Computed values

WC run on TiNbO₄(100) slab (space group No. 119), d_slab = 5.9 Å finished: electron work function = 3.76 eV
AM05 run on ZnSiPAs (space group No. 9) (remark: doubtful: it includes the strain energy of another functional's geometry) finished: E_f = -0.19 eV atom⁻¹
LAK run on AgNiAu2Sn2 (space group Cmcm) (remark: doubtful: it includes the strain energy of another functional's geometry) finished: E_f = 0.07 eV atom⁻¹
GGA-PBEsol run on InGaPAs (space group No. 156) finished: computed direct gap E_g,dir = 0.266 eV
HSE06@PBE run on GaN, (001) film, about 8 Å thick, with Al for the outermost Ga finished: computed E_gap = 3.44 eV
GGA-PBEsol run on cassiterite (stannic oxide), (100)-oriented surface, d_slab = 4.8 Å finished: IP = 8.06 eV [experimental value: SnO2 (P42/mnm): ionisation energy = 8.6 eV]
r2SCAN meta-GGA run on ferroelectric LN(11-20) slab (space group No. 161), d_slab = 10.4 Å finished: computed direct gap E_g,dir = 3.617 eV [experimental value: bulk LiNbO3 (R3c): smallest direct gap = 3.9 eV (single crystal, 298 K, direct transition)]
EAM (force field) run on Fe₂PtPd (space group No. 139) finished: compression modulus = 195 GPa
r2SCAN meta-GGA run on SiGe (space group No. 1), neutral Ge self-interstitial, supercell of 48 atoms finished: computed largest E_g near the Fermi energy = 0.629 eV, computed HOMO-LUMO energy gap ΔE_HL = 0.000 eV [experimental value: Si0.5Ge0.5 (alloy, amorphous): optical gap = 1.45 eV (film, hydrogenated a-Si,Ge:H, about 50 at.% Ge, glow discharge, Tauc plot)]
TPSS run on iridium, neutral Ir self-interstitial, relative to the pure elements, supercell of 27 atoms (remark: doubtful: it includes the strain energy of another functional's geometry) finished: energy of formation = 11.89 eV
GGA-PBEsol run on LaAlH₆ (space group No. 166), neutral La vacancy, relative to the pure elements, supercell of 64 atoms finished: energy of formation = 9.95 eV
r2SCAN meta-GGA run on In5As2Sb3 (space group R3m), (11-20) surface, 4.5 Å film finished: CBM depth below vacuum = 3.65 eV
HSE06 hybrid DFT run on Ga₂AlN₃(11-20) slab (space group No. 156), d_slab = 8.0 Å finished: computed E_gap = 2.82 eV [experimental value: Ga2AlN3 (alloy, P63mc): band gap = 4.09 eV (film, photoluminescence peak)]
r2SCAN meta-GGA run on ScAl₂N₃ (space group No. 71), neutral Sc on the Al site, supercell of 30 atoms finished: average outward breathing displacement of the defect's nearest neighbours = 0.082 Å, maximum host-atom displacement Δr_max = 0.098 Å
GGA-PBEsol run on W₂CoAl₅ (space group No. 123), Ga-for-Al substitution (next to 8 Al and 4 W), 1/20 substitution finished: cell parameter a = 3.734 Å, c lattice constant = 8.189 Å, average nearest-neighbor distance at the 12-coordinate dopant site = 2.778 Å, volumetric strain based on volume per atom = 0.073 %
GGA-PBE run on K4HgP2 (space group R-3m), (11-20) surface, 11.2 Å film finished: IP = 2.67 eV
PBEsol+D3(BJ) run on Si₅C₃ (space group No. 6), neutral C vacancy (site 2 of 3), 32-atom cell, Si-rich growth conditions (remark: doubtful: it includes the strain energy of another functional's geometry) finished: energy of formation = 0.24 eV
GGA-PBE run on HfZrTi₂Si₈ (space group No. 8), W-for-Ti substitution, 1/4 substitution finished: cell parameter a = 7.222 Å, lattice parameter b = 7.253 Å, c lattice constant = 7.303 Å, average nearest-neighbor distance at the 10-coordinate dopant site = 2.686 Å, volumetric strain based on volume per atom = -0.331 %
MACE-MPA-0+D3(BJ) (machine-learned potential) run on Y₇ScIn₄N₁₂ (space group No. 139) finished: atomic volume = 13.7 Å^3/atom
GGA-PBE run on GaAlSb₂(11-20) slab (space group No. 156), d_slab = 8.7 Å (remark: doubtful: it includes the strain energy of another functional's geometry) finished: surface energy γ = 0.42 J m⁻²
GGA-PBEsol run on zinc-blende AlP (space group F-43m) finished: mean electronic dielectric constant ε_∞ = 8.323, static refractive index n(0) averaged over directions = 2.885, signed birefringence (n_ε − n_ω) = 0.000 [experimental value: electronic permittivity = 7.5 (sphalerite, derived from refractive index measurements), refractive index = 3 (zincblende, at 500 nm)]
r2SCAN meta-GGA run on A15 niobium stannide (space group No. 223) finished: atomic volume = 18.6 Å^3/atom [experimental value: volume = 18.64 Å³/atom (diffraction)]
GGA-PBE run on CoNiGe₂Si₂ (space group No. 160), Pd-for-Co substitution, 1/4 substitution finished: density of states within about 0.4 eV of the Fermi energy = 0.297 states/eV per atom
WC run on Ni (space group Fm-3m), (111) surface, 6.0 Å film finished: density of states within about 0.2 eV of the Fermi energy = 1.816 states/eV per atom, spin polarisation in the vicinity of the Fermi level = -82.45 %, max. atomic spin moment m_s = 0.767 μ_B